DFT results

| formula | space group | case | observed | method | remark | result |
|---|---|---|---|---|---|---|
| Pd2Si3 | P63/mmc | - | - | MVS | - | density of states N(E) averaged over approximately E_F ± 0.2 eV 0.243 states/eV per atom |
| NaTaF6 | Fm-3m | - | - | PET-MAD-S 1.6 (machine-learned potential) | - | average volume per atom 18.1 Å^3/atom |
| HfAlC2 | P4/mmm | - | - | DFT (PBEsol) | without LO-TO splitting | highest phonon wavenumber at q = 0 (without LO–TO splitting) 655 1/cm |
| wolframite NiWO4 | - | +3% (100) biaxial strain | unstrained NiWO4 (wolframite, monoclinic P2/c): highest zone-centre phonon = 890 cm⁻¹ (powder, Raman spectroscopy) | r2SCAN meta-GGA | not the ground state; without LO-TO splitting | highest phonon wavenumber at q = 0 (without LO–TO splitting) 863 1/cm |
| Mg3BN3 | P4/mmm | at 8 GPa | - | r2SCAN meta-GGA | - | calculated smallest valence-to-conduction band gap at the same k-point 0.797 eV |
| HfAu4 | I4/m | - | - | r²SCAN+SOC | - | calculated band-gap energy 0.00 eV |
| Re2CoSn3 | Cmmm | - | - | DFT (PBEsol) | - | frequency of the lowest Γ-point optical mode (negative values denote imaginary frequencies) -88.84 1/cm |
| Y3ScAl4Ge4 | Cm | - | - | PET-MAD-S 1.6 (machine-learned potential) | - | formation energy per atom -0.70 eV per atom |
| MgZnPb2Br8 | C2/m | -3% uniaxial strain parallel to [010] | - | B1WC | - | calculated band-gap energy 3.39 eV |
| Co2PbGe2 | P-3m1 | - | - | DFT (PBEsol) | - | frequency of the lowest Γ-point optical mode (negative values denote imaginary frequencies) 30.57 1/cm |
| GaAl2PAs2 | P3m1 | - | - | DFT (PBEsol) | - | average volume per atom 22.0 Å^3/atom |
| quartz-type GeO2 | - | - | C33 = 118 GPa (single crystal, Brillouin scattering), C44 = 37 GPa (single crystal, Brillouin scattering), longitudinal speed of sound = 4.1 km/s (α-quartz, polycrystal), transverse speed of sound = 2.55 km/s (α-quartz, polycrystal); GeO2 (amorphous): Poisson's ratio = 0.21, Debye temperature = 307 K (from elastic constants, sound velocities) | DFT (PBEsol) | - | C33 103.2 GPa; C44 31.72 GPa; Voigt-Reuss-Hill Poisson ratio ν_VRH 0.231; longitudinal sound speed in the polycrystalline material 4.115 km s⁻¹; polycrystalline transverse sound velocity 2.435 km s⁻¹; Debye temperature from elastic wave velocities 336.3 K |
| InAl3AsSb3 | Cm | +2% (001) biaxial strain | - | r2SCAN meta-GGA | - | frequency of the lowest Γ-point optical mode (negative values denote imaginary frequencies) 45.23 1/cm |
| IrPtAl2 | Pmmm | - | - | DFT-LDA | - | density of states N(E) averaged over approximately E_F ± 0.2 eV 0.251 states/eV per atom; avg. Fermi velocity v_F 8.726 10⁵ m/s |
| MgO | R3m | - | MgO (periclase, Fm-3m): density = 3.58 g/cm³ (298 K) | r2SCAN meta-GGA | - | crystal density 2.824 g/cm³; mean distance to the closest neighbouring atom 1.973 Å; a-axis lattice constant 3.256 Å; c 23.23 Å; mean bond length between the Mg site and its 4 nearest neighbours 1.975 Å |
| TiPdNiGa | F-43m | constrained to the TiPdNiAl lattice | - | DFT (PBEsol) | - | net magnetic moment μ 0.00 Bohr magnetons per atom |